Tersoff (force field) run on α-quartz SiO2 [P3221] finished: B0 = 72 GPa; vs measured: bulk modulus = 38 GPa (quartz, 300 K)
r2SCAN run on NaTiNBr [#160] finished: net magnetic moment μ = 0.25 Bohr magnetons per atom
PBE run on CrNiSe2 [P-3m1], at 5 GPa finished: calculated VBM–CBM gap = 0.00 eV
revPBE run on Pb3ZrHfSnO9 [#6], +1% uniaxial strain along [100], other dimensions held finished: directionally averaged hole effective mass (harmonic mean) = 0.809 m₀
vdW-DF-C09 run on ordered Sc0.5Al0.5N [#123], +1.5% shear strain between [100] and [001] finished: directionally averaged hole effective mass (harmonic mean) = 0.321 m₀, energy difference ΔE with respect to the unstrained lattice = 1.432 meV per atom, shear stress σs = 3.055 GPa
PET-OMat-S+D3(BJ) (machine-learned potential) run on BiSb3S3Te3 [#160] finished: B0 = 32 GPa
HSEsol run on BiAlO3 [R32] finished: calculated VBM–CBM gap = 2.10 eV
r2SCAN run on SnO2 [#154], at 8 GPa finished: average volume per atom = 12.5 Å3/atom; vs measured: SnO2 (P42/mnm) at ambient pressure: volume = 11.97 Å³/atom (diffraction)